monoclinic Ni3Cl5Br (Cm) by rev-vdW-DF2 → a-axis length 15.27 angstrom, lattice parameter b 3.484 angstrom, lattice parameter c 7.021 angstrom, mass per unit volume 3.970 g/cm^3, average nearest-neighbor distance 2.397 angstrom, conventional unit cell angle β 104.0 degrees
TiN by optB88-vdW → DOS within ~0.4 eV of E_F 0.426 states/eV per atom
cubic SrSi2 (P4332), (001) face, t_film = 4.9 Å by PET-MAD-S 1.6+D3(BJ) (machine-learned potential) → E_surf 0.99 J m-2
tetragonal Ru2CeSi2 (I4/mmm), (100) face, t_film = 4.2 Å by DFT-PBEsol → workfunction 4.47 eV
NiAs-type CuSn (P63/mmc), neutral interstitial O, Cu-rich limit, 32-atom supercell by DFT-PBEsol → energy of formation -0.37 eV
monoclinic SnSSe (Cm) by optB88-vdW → calculated energy gap 0.66 eV [expt.: SnSSe (alloy, P-3m1): band gap 1.59 eV (nanostructure, diffuse reflectance)]
CuAl2, (100)-oriented film, thickness ~9 Å, Co replacing the outermost Al atoms by DFT (r2SCAN) (remark: doubtful) → workfunction 4.50 eV
alpha-InCuSe2, (110) face, t_film = 10.2 Å by r2SCAN+D3(BJ) → E_surf 0.56 J m-2
Ga2PAs (Cm), neutral P vacancy, under -0.75% of biaxial strain in the (11-20) plane ({110} on the underlying cubic axes), 36-atom cell by DFT-PBEsol (remark: doubtful) → total spin moment per cell 0.444 Bohr magnetons, maximum spin magnetic moment on a single atom 0.026 Bohr magnetons
SiP, sheet by DFT-PBEsol → ionization energy 5.67 eV
orthorhombic NiCoGe2 (Pmc21), (010) face, t_film = 5.9 Å by DFT-PBE → E_surf 1.81 J m-2
monoclinic ordered YTa0.5Nb0.5O4 (P2) by MACE-MPA-0 (machine-learned potential) → compression modulus 138 GPa
WC-type NbN (P-6m2), (11-20) surface, 4.4 Å film by DFT-PBE → DOS within ~0.2 eV of E_F 0.942 states/eV per atom
α-quartz GeO2 (P3221), (10-11) surface, 10.5 Å film by WC → conduction band minimum below the vacuum level 6.53 eV
SnSb2Te4 (R-3m), neutral Sn vacancy, 28-atom cell, from the pure elements by rev-vdW-DF2 → energy of formation 1.13 eV
trigonal ordered Cd0.5Mg0.5S (P3m1), neutral vacancy on the S sublattice (next to 3 Cd and 1 Mg), 36-atom supercell, referenced to the pure elements by PET-OMat-S (machine-learned potential) → energy of formation 2.63 eV
monoclinic ordered MoS0.5Se1.5 (C2/m), ultrathin sheet, N = 2 layers by rVV10 → conduction band minimum below the vacuum level 4.00 eV
tetragonal ordered Mg0.5Zn0.5Se (P4/mmm), (110) face, t_film = 10.9 Å by DFT-PBE (remark: doubtful: the k-mesh, or the interpolation on it, may be too coarse) → workfunction 5.10 eV
monoclinic Pb6SeS5 (C2/m), (010) face, t_film = 6.4 Å by DFT (r2SCAN) (remark: doubtful: it includes the strain energy of another functional's geometry) → E_surf 0.68 J m-2
SnGeSeTe (Pmc21), sheet, 3 layers by DFT (LDA) (remark: doubtful) → conduction band minimum below the vacuum level 3.88 eV
orthorhombic SnNiAg2 (Pmn21) by SevenNet-l3i5 (machine-learned potential) → ΔE_f 0.01 eV atom⁻¹
calcite-type GaBO3, Sn incorporated on the Ga sublattice, on 1 of 8 sublattice sites by hybrid DFT (HSE06) → calculated maximum gap around the Fermi energy 3.713 eV, calculated E_LUMO − E_HOMO 1.062 eV, total spin moment per cell 1 Bohr magnetons, maximum spin magnetic moment on a single atom 0.216 Bohr magnetons
monoclinic ordered Al0.5In0.3Ga0.2As (Pm) by DFT (r2SCAN) → average electron effective mass 0.09 m0
AgTcO4 (I41/a), (001) surface, 11.1 Å film by WC → conduction band minimum below the vacuum level 5.69 eV
monoclinic NbAlO4, (100) face, t_film = 5.8 Å by DFT-PBEsol → calculated energy gap 3.69 eV
tetragonal PtMnSb (P42/mmc), Cu incorporated on the Mn sublattice, dopant: Cu, 25% by DFT (LDA) → DOS within ~0.4 eV of E_F 0.528 states/eV per atom, spin polarisation in the vicinity of the Fermi level -19.05 %, total spin moment per cell 13.14 Bohr magnetons, maximum spin magnetic moment on a single atom 3.891 Bohr magnetons
orthorhombic SnMg14Li (Amm2), neutral antisite Li on the Mg sublattice (site 7 of 7), 32-atom supercell, referenced to the pure elements by r2SCAN+rVV10 → energy of formation -0.18 eV
trigonal Mg3Sb2, neutral vacancy on the Mg sublattice (6-fold site), Sb-rich limit, 45-atom supercell by DFT (r2SCAN) → energy of formation 1.36 eV
MoSeTe (P-6m2), Cl substituting for Se, 1 in 8 by SevenNet-0+D3(BJ) (machine-learned potential) → ΔE_sub 0.03 eV
monoclinic ordered Ga0.25Al0.75As (P2/m), neutral antisite Al on the As sublattice (next to 5 Al and 1 Ga), 32 atoms per supercell by DFT-PBE → DOS within ~0.4 eV of E_F 0.324 states/eV per atom
BiSb3Se2Te4 (Cm), sheet, 1 layer by DFT (LDA) (remark: doubtful: it includes the strain energy of another functional's geometry) → ΔE_f -0.14 eV atom⁻¹
Ga7AlAs8 (Cm), neutral Ga vacancy (site 1 of 5), 32-atom cell by DFT-PBE → mean radial shift ⟨Δr⟩ of the defect's first neighbours (negative if inward) -0.178 angstrom, greatest distance moved by any host atom 0.234 angstrom